## HfZrC2 (space group R-3m)
revPBE results
electronic density of states near the Fermi level (within about 0.4 eV): 0.156 states/eV per atom

## TaW2, (10-10) film, about 8 Å thick ({211} on the underlying cubic axes)
GGA-PBE results
electronic density of states near the Fermi level (within about 0.2 eV): 0.989 states/eV per atom

## WMo2 (space group Fmmm), (010) surface, 9.0 Å film
GGA-PBE results
surface energy per unit area: 2.9 J/m²

## VMo3 (space group Cmmm), (010) surface, 8.8 Å film
PET-OMAD-S (machine-learned potential) results
surface energy per unit area: 2.9 J/m²

## L10 PdPt (space group P4/mmm), (1 0 1) surface plane, 9.0 Å film
r2SCAN+D3(BJ)-ATM results
work function: 5.5 eV

## monoclinic Hf₂SnS₆ (space group C2/m), 2D sheet, 1 layer
SevenNet-0+D3(BJ) (machine-learned potential) results
cleaving energy: 0.4 J/m²

## MgZn4S5 (space group I-4)
GGA-PBEsol results
calculated E_g (direct): 2.308 eV

## half-Heusler ScPdSb (space group F-43m), (110) surface, 4.4 Å film
r²SCAN results
conduction band minimum below the vacuum level: 3.4 eV

## Pb3C2Ge (space group P3m1), (11-20) surface, 4.0 Å film
LDA results
IP: 4.9 eV

## TiVO4 (space group I-4m2)
HSE03 results
calculated E_gap: 0.0 eV

## InPbTe2 (space group P4/mmm), (110) surface, 6.3 Å film
GGA-PBEsol results
work function: 4.2 eV

## w-BN (space group P63mc), (11-20) surface, 7.6 Å film
HSE06@PBE results
calculated E_g (direct): 5.739 eV
experimental value: BN (hexagonal (h-BN), P63/mmc): smallest direct gap 6.45 eV (film, doped, 300 K, photocurrent excitation spectroscopy)

## trigonal Mo₂S₂SeTe (space group P3m1), neutral Te self-interstitial (Teᵢ), 24-atom cell, from the pure elements
r2SCAN+rVV10 results
remark: doubtful: it includes the strain energy of another functional's geometry
formation energy: 3.6 eV

## trigonal TiSiC₂ (space group P3m1), (112̄0) surface plane, 9.7 Å film
GGA-PBEsol results
IP: 4.3 eV

## trigonal Al₂NP (space group P3m1)
GGA-PBE results
lowest optical phonon frequency at Γ (imaginary shown as negative): 146.5 cm^-1

## tetragonal LaYP₂O₈ (space group I4̄m2), Ge replacing P (GeP) (site 1 of 2), 25% Ge
r²SCAN results
total spin magnetic moment of the cell: 1 μ_B
largest local magnetic moment (spin contribution): 0.121 μ_B

## orthorhombic BaLaAuSi₃ (space group Amm2)
r²SCAN results
electronic density of states near the Fermi level (within about 0.4 eV): 0.431 states/eV per atom

## rhombohedral Al₂PAs (space group R3̄m), (112̄0) surface plane, 9.1 Å film
r²SCAN results
remark: doubtful: it includes the strain energy of another functional's geometry
surface energy per unit area: 0.9 J/m²

## tetragonal Fe₄Co (space group I4/mmm), (0 0 1) surface plane, 7.1 Å film
AM05 results
remark: doubtful: it includes the strain energy of another functional's geometry
surface energy per unit area: 3.2 J/m²

## triclinic Pb₄Sb (space group P1̄), Sn replacing Pb (SnPb) (next to 10 Pb and 2 Sb), 1 in 28
GGA-PBE results
remark: doubtful: the cells may differ in a second way, such as a distortion that only some of them made, so their differences needn't come from the stated change
electronic density of states near the Fermi level (within about 0.4 eV): 0.551 states/eV per atom

## InGaSe2 (space group R3m), sheet, 2 layers
PBE0@PBE results
remark: doubtful
IP: 6.1 eV

## β1-NiZn (space group P4/mmm), (1 1 0) surface plane, 11.3 Å film
LDA results
electronic density of states near the Fermi level (within about 0.2 eV): 0.395 states/eV per atom

## LuAuSn (space group F-43m), (110) surface, 11.6 Å film
GGA-PBE results
work function: 3.7 eV

## Cd2SbPS6, neutral Sb-on-Cd antisite in a sheet, 30-atom cell
GGA-PBEsol results
remark: doubtful
total spin magnetic moment of the cell: 0.495 μ_B
largest local magnetic moment (spin contribution): 0.030 μ_B

## rutile (titania), (1 1 0) surface plane, 13.0 Å film
GGA-PBEsol results
conduction band minimum below the vacuum level: 5.4 eV
experimental value: TiO2 (rutile, P42/mnm): electron affinity 4 eV (single crystal, derived from Au barrier height, assuming effective mass 9 m0, Au Schottky barrier)

## tetragonal Ba₂TiNbO₆ (space group P4/mmm), neutral Ti self-interstitial (Tiᵢ), 30-atom cell
GGA-PBE results
maximum atomic displacement in the host lattice: 0.480 Å

## rhombohedral Al₂PSb (space group R3m)
GGA-PBE results
calculated E_gap: 0.4 eV

## Co2C (space group Pnnm)
LDA results
electronic density of states near the Fermi level (within about 0.2 eV): 0.825 states/eV per atom

## monoclinic GaAlSb₂ (space group Cm), (0 1 0) surface plane, 8.4 Å film
r²SCAN results
work function: 4.6 eV

## tetragonal CdZn₄Se₅ (space group I4̄m2), (1 0 0) surface plane, 8.2 Å film
GGA-PBE results
conduction band minimum below the vacuum level: 4.0 eV

## Zn2InAl3O8 (space group P1)
GGA-PBE results
cell length a: 3.180 Å
unit-cell parameter b: 5.546 Å
cell parameter along the c axis: 8.778 Å

## monoclinic MnCoGe₂ (space group C2/m)
LDA results
electronic density of states near the Fermi level (within about 0.2 eV): 0.734 states/eV per atom
near-E_F spin polarization: 20.24 %
largest local magnetic moment (spin contribution): 0.494 μ_B